1. La₂Si (space group #140): r2SCAN volume 30.7 Å³/atom
2. Cd₂GeS₄ (space group #121): HSE06+D3 volume 24.1 Å³/atom
3. Mg3Sc6Hf2Te16 (space group P-3m1): r2SCAN+rVV10 volume 29.3 Å³/atom
4. Nb₂AgSe₄ (space group #64): r2SCAN volume 22.9 Å³/atom
5. tetragonal thallium monosulfide (space group #140): r2SCAN+rVV10 volume 25.8 Å³/atom; vs measured: volume = 25.76 Å³/atom (diffraction)
6. W₂NaCs₃S₈ (space group #164): r2SCAN volume 32.6 Å³/atom
7. Bi2RhIrSe2 (space group P21): r2SCAN+rVV10 volume 21.0 Å³/atom
8. HfCuCsTe₃ (space group #63): r2SCAN volume 32.6 Å³/atom
9. Ta₂SrN₂ (space group #166): r2SCAN volume 14.3 Å³/atom
10. ScBi (scandium bismuthide) (space group #194): r2SCAN+rVV10 volume 27.3 Å³/atom
11. Hf₃Ge₂Nb₂N₄ (space group #187): r2SCAN volume 13.3 Å³/atom
12. Sn₂Mg₆NaK₂RbO₁₂ (space group #63): r2SCAN+rVV10 volume 11.6 Å³/atom
13. ScV4C4 (space group I4/m): r2SCAN volume 10.8 Å³/atom
14. Zn₂PtIr (space group #123): r2SCAN volume 13.8 Å³/atom
15. Ta₆B₄C₅ (space group #12), no spin: r2SCAN volume 10.2 Å³/atom
16. TaZnLaBaO₆ (space group #7): HSE06 volume 13.3 Å³/atom
17. Co₇Li₁₆Cs₁₆BO₃₂ (space group #1): r2SCAN+U volume 16.4 Å³/atom
18. PbTi₄₈Si₁₅ (space group #187): r2SCAN volume 15.6 Å³/atom
19. Al₃CoO₆ (space group #8): r2SCAN volume 9.3 Å³/atom
20. AlBeGeN₃ (space group #4): HSEsol volume 9.4 Å³/atom
21. V₇TiC₈ (space group #225): r2SCAN volume 9.0 Å³/atom
22. Ta₇Sc₂KC₉ (space group #123): r2SCAN volume 12.8 Å³/atom
23. CoFeZr (space group #74): r2SCAN volume 14.4 Å³/atom
24. Na3As (space group P63/m): r2SCAN+rVV10 volume 29.6 Å³/atom; vs measured: Na3As (P63/mmc): volume = 25.17 Å³/atom (diffraction)